Simulation summary

Task: estimate the DFT-PBEsol result for Nb4CrFeB4 (P4/m).
Answer: net magnetic moment μ 0.16 μB per atom

Task: estimate the DFT-HSE06 result for WPtNi (I4mm).
Answer: calculated band gap Eg 0.00 eV

Task: estimate the N12 result for P substituting for S (site 3 of 3) in Y3MnAlS7 (P63) (1 in 14) (remark: not the ground state; doubtful: the moment doesn't fit the electron count, so bands are partly filled on this k-mesh).
Answer: net spin magnetic moment per cell 8.498 Bohr magnetons and maximum site-projected spin moment 3.689 Bohr magnetons

Task: estimate the rVV10 result for a Se-on-Mo substitution in 3R-MoS2 (R3m) (1 of 12 replaced).
Answer: substitutional energy 5.63 eV

Task: estimate the DFT-HSE06 result for Ca2Au2Zn(1 0 0) surface (P4/mbm) (11.0 Å slab) (remark: doubtful: it includes the strain energy of another functional's geometry).
Answer: γ_surf 0.70 J/m²

Q: What does r2SCAN-L give for Nb5AsTe2 (P1) (intermediate pair) (remark: doubtful: it includes the strain energy of another functional's geometry)?
A: The pair interaction energy E_int (negative values indicate attraction) is -0.552 eV.

Task: estimate the DFT-r2SCAN result for Pb2Sn2STe3 (C2/m).
Answer: calculated band gap Eg 0.33 eV

Task: estimate the rVV10 result for a neutral Cu interstitial in NbWS2Se2 (Cm) (24-atom cell, from the pure elements).
Answer: energy of formation -0.12 eV

Task: estimate the TM result for Ga substituting for Ni in Ni (Fm-3m) (1 in 27).
Answer: N(E) within ~0.4 eV of EF 1.290 states/eV per atom, spin polarization near EF -65.32 %, net spin magnetic moment per cell 15.42 Bohr magnetons and maximum site-projected spin moment 0.681 Bohr magnetons

Q: What does mBEEF give for an In-on-Pd substitution in Ca2PdNi3As4 (P-4m2) (1 of 4 replaced)?
A: The N(E) within ~0.4 eV of EF is 0.446 states/eV per atom.

Task: estimate the evGW0@r2SCAN result for KRbGeI4 (Cmcm).
Answer: calculated band gap Eg 1.32 eV

Q: What does PET-OMat-S (machine-learned potential) give for Cr3Co5 (Cmmm)?
A: The enthalpy of formation is 0.07 eV atom⁻¹.

Task: estimate the PET-OMat-S (machine-learned potential) result for the (010) surface of Ba2CaWO6 (C2/m) (11.8 Å film).
Answer: γ_surf 0.94 J/m²

Q: What does DFT-HSE06 give for the (100) surface of BaGa3Al (I4mm) (11.4 Å film)?
A: The calculated band gap Eg is 0.00 eV.

Q: What does DFT-PBEsol give for HfAgZn(10-10) surface (P-62m) (13.4 Å slab)?
A: The mean NN distance is 2.739 angstrom, the geometric slab thickness excluding atomic radii is 11.98 angstrom and the minimum distance between any two atoms is 2.635 angstrom.

Q: What does DFT-PBEsol give for La2CuSn4 (Pm)?
A: The N(E) within ~0.4 eV of EF is 0.350 states/eV per atom.

Task: estimate the r2SCAN+SOC result for YPd2Ge2(1 0 0) surface (I4/mmm) (6.3 Å slab).
Answer: calculated band gap Eg 0.00 eV

Q: What does DD-RSH-CAM give for a Pb-on-Al substitution in HAlSO5 (C2/c) (1 of 4 replaced)?
A: The calculated largest gap near EF is 4.301 eV, the calculated highest occupied to lowest unoccupied eigenvalue gap is 3.640 eV, the net spin magnetic moment per cell is 1 Bohr magnetons and the maximum site-projected spin moment is 0.382 Bohr magnetons.

Task: estimate the DFT-PBEsol result for Hf4ZrSnN8 (Amm2).
Answer: volume per atom 11.9 Å^3/atom

Task: estimate the DFT-r2SCAN result for Ti2HfMoC4 (C2/m).
Answer: minimum distance between any two atoms 2.151 angstrom

Q: What does HISS give for CaNi2P4 (Fddd)?
A: The calculated band gap Eg is 0.00 eV.

Q: What does r2SCAN+rVV10 give for IrRhNi2Al4 (R-3m)?
A: The N(E) within ~0.2 eV of EF is 0.546 states/eV per atom.

Task: estimate the BEEF-vdW result for Ta2W3TiC6 (P4mm).
Answer: N(E) within ~0.4 eV of EF 0.406 states/eV per atom

Q: What does DFT-PBEsol give for Fe15Ni (Pm-3m)?
A: The N(E) within ~0.4 eV of EF is 0.999 states/eV per atom, the spin polarization near EF is 13.80 % and the maximum site-projected spin moment is 2.324 Bohr magnetons.

Task: estimate the DFT-r2SCAN result for Ru2RhAl3(10-10) surface (P-3m1) (14.6 Å slab).
Answer: γ_surf 2.84 J/m²

Task: estimate the r2SCAN+D3(BJ) result for an atomically thin sheet of Zr2Se3Te (Cc) (2-layer).
Answer: ionisation energy 5.51 eV

Task: estimate the DFT-PBEsol result for a Te-on-Sb substitution in Ga3PAsSb (P21) (1 of 8 replaced).
Answer: calculated largest gap near EF 0.270 eV and calculated highest occupied to lowest unoccupied eigenvalue gap 0.000 eV

Task: estimate the DFT-r2SCAN result for the (100) surface of WCo2Pt (I-4m2) (3.7 Å film).
Answer: mean NN distance 2.544 angstrom, geometric slab thickness excluding atomic radii 2.210 angstrom and minimum distance between any two atoms 2.526 angstrom

Task: estimate the RS-DDH result for montroydite (HgO) (Pnma).
Answer: calculated largest gap near EF 2.575 eV and calculated highest occupied to lowest unoccupied eigenvalue gap 2.575 eV
In the lab, it shows a band gap of 2.2 eV (at an unstated temperature).

Q: What does TM give for Zr3Ti5Au2Ag2 (Imm2) (remark: doubtful: it includes the strain energy of another functional's geometry)?
A: The enthalpy of formation is -0.18 eV atom⁻¹.

Task: estimate the rev-vdW-DF2 result for TaNbS4 (C2/m).
Answer: N(E) within ~0.4 eV of EF 0.668 states/eV per atom and ΔE_mix vs. P63/mmc TaS2 and P63/mmc NbS2 -1.898 meV per atom

Q: What does DFT-PBEsol give for Ca2Fe2Ge2N(0 1 0) surface (C2/m) (3.9 Å slab)?
A: The E_vac − EF is 3.70 eV.